## ordered In0.6Ga0.2Al0.2As in R3m, rhombohedral
GGA-PBEsol results
Hill shear modulus: 30.21 GPa
modulus of elasticity (Hill average): 77.62 GPa
elastic modulus C11: 104.8 GPa
elastic modulus C12: 40.36 GPa
elastic modulus C13: 33.70 GPa
elastic modulus C33: 116.0 GPa

## A15 Mo3Pt in Pm-3n
r2SCAN-L results
near-Fermi-level density of states (DOS, window half-width ≈ 0.4 eV): 0.996 states/eV per atom

## AlMo7 in Cmmm, orthorhombic
HSE results
calculated band gap: 0.00 eV

## F6GaPbTl in P3, trigonal
MS2 results
calculated smallest direct gap: 4.330 eV

## AlAs3BGaInSb in Pm, monoclinic
TASK results
harmonic average of the effective mass of holes over crystal directions: 0.183 m_0

## ZrTa3Si2Ge2Te4 in Fmm2
r2SCAN+D3(BJ) results
volumetric mass density: 8.599 g/cc
average nearest-neighbor distance ⟨dNN⟩: 2.702 Å
lattice parameter a: 7.179 Å
lattice constant b: 7.182 Å
lattice parameter c: 20.16 Å
average distance between Si and its 8 nearest neighbours: 2.615 Å

## Hf3Rh in Fm-3m
r²SCAN results
volumetric mass density: 13.99 g/cc
average nearest-neighbor distance ⟨dNN⟩: 2.909 Å
lattice parameter a: 6.717 Å
average nearest-neighbor distance at the 8-coordinate Hf site: 2.909 Å

## RbMgScCl6 in P312
TASK results
remark: doubtful
harmonic average of the effective mass of holes over crystal directions: 3.451 m_0

## Cl6CoCs2 in Fm-3m, cubic
GGA-PBEsol results
elastic modulus C44: 7.10 GPa
maximum zone-centre vibrational frequency of the computational cell: 334.1 cm⁻¹
maximum site-projected spin moment: 0.813 μB
ν_VRH: 0.294
longitudinal sound speed in the polycrystalline material: 2.358 km s⁻¹
isotropic aggregate VS: 1.274 km s⁻¹

## S in C222_1, orthorhombic
AFQMC results
cohesion energy: 2.928 eV/atom
expt.: S (orthorhombic, Fddd): cohesive energy 278 kJ/mol (atomisation enthalpy)

## PtTiNb2S8 in P3m1, +2.4% biaxial strain in the (0001) plane
r2SCAN+D3(BJ) results
near-Fermi-level density of states (DOS, window half-width ≈ 0.4 eV): 0.422 states/eV per atom
strain energy Es: 13.29 meV/atom
average in-plane stress (σxx + σyy)/2 (tensile > 0): 4.391 GPa

## GaO8V3 in Cm, monoclinic
GGA-PBEsol results
remark: without LO-TO splitting
maximum zone-center phonon frequency (no LO-TO splitting): 928 cm⁻¹

## BaCuIrNi in R3m, rhombohedral
r²SCAN results
mean atomic volume: 21.0 Å3/atom

## MoW2 in Fmmm, orthorhombic
r²SCAN results
mean atomic volume: 15.8 Å3/atom

## ordered Cs0.5Rb0.5O in C222_1, orthorhombic
GGA-PBEsol results
compression modulus: 30 GPa

## B2C2Y in P4/mbm, tetragonal
GGA-PBEsol results
basal-plane resistivity due to electron-phonon scattering at 300 K: 15.11 μΩ·cm
ρc (phonon-limited, 300 K): 14.87 μΩ·cm
EPC constant λ: 0.433
mean free path of electrons at 300 K: 10.96 nm
expt.: electron–phonon coupling constant 0.4 (polycrystal, by McMillan's formula, McMillan formula with Tc = 1.0 K)

## Hf2ZrTiS8 in Pm
PET-OMAD-S+D3(BJ) (machine-learned potential) results
Hill shear modulus: 26.39 GPa
modulus of elasticity (Hill average): 66.73 GPa
maximum zone-centre vibrational frequency of the computational cell: 353.2 cm⁻¹
ν_VRH: 0.264

## ordered Cd0.75Hg0.25S0.5Se0.5 in R3m, rhombohedral, +3% biaxial strain in the (10-10) plane, other dimensions held
r²SCAN results
remark: without LO-TO splitting
maximum zone-center phonon frequency (no LO-TO splitting): 261 cm⁻¹

## CuMgPtSn in F-43m, cubic
PBEsol+SOC results
calculated band gap: 0.00 eV

## BeC2 in P4_2/mnm, tetragonal
RPA@r2SCAN results
E_form: 0.67 eV/atom

## alpha-Ti in P6_3/mmc, hexagonal, -1.2% biaxial strain in the (10-10) plane
r²SCAN results
remark: without LO-TO splitting
maximum zone-center phonon frequency (no LO-TO splitting): 187 cm⁻¹

## HfMgRh4Zn2 in P4/mmm, tetragonal
GGA-PBEsol results
elastic modulus C33: 251.4 GPa
elastic modulus C44: 98.71 GPa
ν_VRH: 0.308
longitudinal sound speed in the polycrystalline material: 5.141 km s⁻¹
isotropic aggregate VS: 2.707 km s⁻¹
Debye temperature derived from elastic moduli: 371.1 K

## Ba2O6ScTa in P4/mmm, tetragonal
GGA-PBEsol results
mean atomic volume: 13.8 Å3/atom

## gamma′-AlPt3, -0.75% uniaxial strain along [111]
HSE results
calculated band gap: 0.00 eV

## Al5P2As3 in C2
r²SCAN results
remark: doubtful
CBM effective mass: 0.32 m_0

## AuCsKP in P2_1/m, monoclinic
GGA-PBEsol results
Debye temperature derived from elastic moduli: 136.0 K

## Ba2CoI6 in C2/m, monoclinic
rVV10 results
E_form: -1.53 eV/atom

## ordered NbMoSe2.5Te1.5 in P3m1, trigonal
rVV10 results
net magnetic moment μ: 0.10 μ_B/atom

## MoS8Sn2Zr in C2/m, monoclinic
r²SCAN results
near-Fermi-level density of states (DOS, window half-width ≈ 0.4 eV): 0.432 states/eV per atom

## PtAg2Cu4 in I4/mmm
GGA-PBEsol results
elastic modulus C33: 167.3 GPa
elastic modulus C44: 69.61 GPa
ν_VRH: 0.361
longitudinal sound speed in the polycrystalline material: 4.373 km s⁻¹
isotropic aggregate VS: 2.042 km s⁻¹
Debye temperature derived from elastic moduli: 278.6 K

## Br2ClIPt in C2/m, monoclinic
rev-vdW-DF2 results
E_form: -0.53 eV/atom

## Sn2SiGe3 in Imm2
GGA-PBEsol results
calculated band gap: 0.00 eV